Computed values

Compound  Symmetry  measured  Method  V/N [Å³ per atom]
BaIr4Ge6  Fmm2  -  r²SCAN  19
Cu2 Ge1 Ni1 S4  #5  -  r²SCAN  18
Co11 Ti1 Zr1  #44  -  r²SCAN  12
Ba3 Rh4 Sn16  #139  -  r²SCAN  27
Ag1 Co1 P1 Sr1  #129  -  r²SCAN  20
Ge1 P1  #160  Ge1 P1 (C2/m): volume = 20.75 Å³/atom (90 K, diffraction)  r2SCAN+rVV10  22
Ge1 La6 P2 Te3  #12  -  r2SCAN+rVV10  31
At1 Br4 Cs1  #15  -  r2SCAN+rVV10  38
Ce1 Hg1 K2 S4  #10  -  r2SCAN+rVV10  26
K3 S4 U1  #13  -  r2SCAN+rVV10  28
Ag2Zn  I4/mmm  -  r²SCAN  16
K1 O5 Os1 Sr2  #71  -  r²SCAN  15
PbCu(HF2)F4  P-1  -  r²SCAN  13
Co2 Sn2 Y1  #11  -  r²SCAN  19
O6 Pd1 Sn1 Sr2  #14  -  r²SCAN  13
B4 Hf1 Ni2  #71  -  r²SCAN  9
Ta2MnRu3  P4/mmm  -  r²SCAN  15
Cs2 O8 P2 Ti1  #19  volume = 17.94 Å³/atom (diffraction)  r²SCAN  18
BaCa2Ag3  P4/mmm  -  r²SCAN  28
Ni1 Sb2 Y6  #189  -  r2SCAN+rVV10  27
Fe1 Ni2 P1  #62  -  r²SCAN  11
MnHfSe4  P2/m  -  r2SCAN+rVV10  23
F6 Ga1 Na2 Tl1  #146  -  r²SCAN  15
Ca1 F6 Mn1  #148  -  r2SCAN+U  14
Fe4 Ta1 Ti5  #123  -  r²SCAN  14
In10 Pd1 S10  #55  -  r2SCAN+rVV10  24
Cl2 F3 H1 Rb6  #12  -  r2SCAN+rVV10  27
PbY5Te4  I4/m  -  r2SCAN+rVV10  29
Ag1 Cd2 O6 Pu1  #146  -  r²SCAN  14
IrPtBi6  C2/m  -  r2SCAN+rVV10  29
As1 Cl2 Na5 S4  #38  -  r2SCAN+rVV10  24
Co3 Ni2  #166  -  r²SCAN  11